* tetragonal bismuth oxyselenide (space group I4/mmm, #139), (110) biaxial strain, ε = +2.4%: PBEsol cell volume per atom 18.9 Å3/atom; vs measured: unstrained Bi2O2Se (I4/mmm): volume = 18.49 Å³/atom (diffraction)
* trigonal Nb2CN (space group P3m1, #156): PET-OMat-S (machine-learned potential) energy per atom referenced to the P-3m1-ordered phase with 8% unlike pairs -11.11 meV atom⁻¹
* rhombohedral RuNiSi4 (space group R-3m, #166), at 7.5 GPa: PBE cell volume per atom 13.7 Å3/atom
* monoclinic GeSiN2O (space group Cc, #9): PBE average electron effective mass 0.42 m₀
* hexagonal Ti5Ge3 (space group P63/mcm, #193), (11-20) biaxial strain, ε = -3%: PBEsol (remark: doubtful) strain energy 27.98 meV atom⁻¹
* orthorhombic Ga4Sb3As (space group Amm2, #38), at 1.5 GPa: HSEsol theoretical smallest direct gap 0.180 eV; vs measured: GaAs0.25Sb0.75 (alloy, F-43m) at ambient pressure: band gap = 0.68 eV (polycrystal, 300 K, optical)
* monoclinic Mg3Al2N4 (space group C2/c, #15), (010) biaxial strain, ε = -1.5%: PET-MAD-S 1.6 (machine-learned potential) cell volume per atom 10.7 Å3/atom
* Mn2FePd3 (space group Cmmm): LDA (remark: doubtful) cell volume per atom 12.8 Å3/atom
* calcite-type aluminium orthoborate (space group R-3c, #167), (0001) biaxial strain, ε = +3%: PBEsol (0001) out-of-plane strain -1.591 %
* tetragonal Cs2AuF4 (space group I4/mmm, #139): PBE mass density 5.473 g cm⁻³, ⟨dNN⟩ 2.458 Å, lattice parameter a 4.796 Å, lattice parameter c 14.21 Å, ⟨dNN⟩ (Au site, 6-fold coordination) 2.307 Å
* orthorhombic CuSn4 (space group Ccce, #68), (010) biaxial strain, ε = +3%: PBEsol (remark: doubtful) density of states N(E) averaged over approximately EF ± 0.2 eV 0.474 states/eV per atom, strain energy 9.888 meV atom⁻¹
* tetragonal AlBN2 (space group P-4m2, #115), (100) biaxial strain, ε = -2%: r2SCAN strain energy 14.66 meV atom⁻¹, mean biaxial stress (tension positive) -14.66 GPa